Simulation summary

We ran PBEsol on CoNbSn half-Heusler and found that its lattice constant a is 5.891 Å, its density is 8.790 g/cm³, its mean distance to the nearest neighbour is 2.551 Å, its shortest distance from Co to its first shell of neighbours is 2.551 Å and its longest distance from Co to its first shell of neighbours is 2.551 Å. As measured, it has a = 5.947 Å (diffraction) and a density of 8.54 g/cm³ (MgAgAs type, X-ray density). We ran PBEsol on Ge₂PbSi (Pmm2) (uniaxially strained by -0.8% along [100]) and found that its lattice constant a is 4.117 Å, its lattice constant b is 4.193 Å, its lattice constant c is 6.005 Å, its density is 6.096 g/cm³, its mean distance to the nearest neighbour is 2.513 Å and its shortest distance from Si to its first shell of neighbours is 2.455 Å. When MnGe3S2Se2 (Imm2) is calculated with PBE, the largest spin moment on one atom is 4.315 μB. When tellurium (Pm3̄m) (-2% biaxial strain parallel to (001)) is calculated with rSCAN, the volume is 32 Å³/atom. Experimentally, unstrained Te (P3121) has a volume of 33.99 Å³/atom (diffraction). When a free-standing 2D crystal of gallium nitride is calculated with SCAN, the ionization potential is 5.6 eV. When fluorite-type CoSi2 (Fm-3m) (+2% biaxial strain in the (001) plane, other dimensions held) is calculated with GFN1-xTB (tight binding) (remark: without LO-TO splitting), the highest zone-center phonon is 304 cm-1. We ran LDA on Co₂Sb₂TiZr (P4̄m2) and found that its formation energy is -0.7 eV/atom. When InNi₂ (P6₃/mmc) (using the Cu₂In cell parameters) is calculated with PBE, the mean distance to the nearest neighbour is 2.619 Å and the mean distance from the Ni site to its first shell of neighbours is 2.838 Å.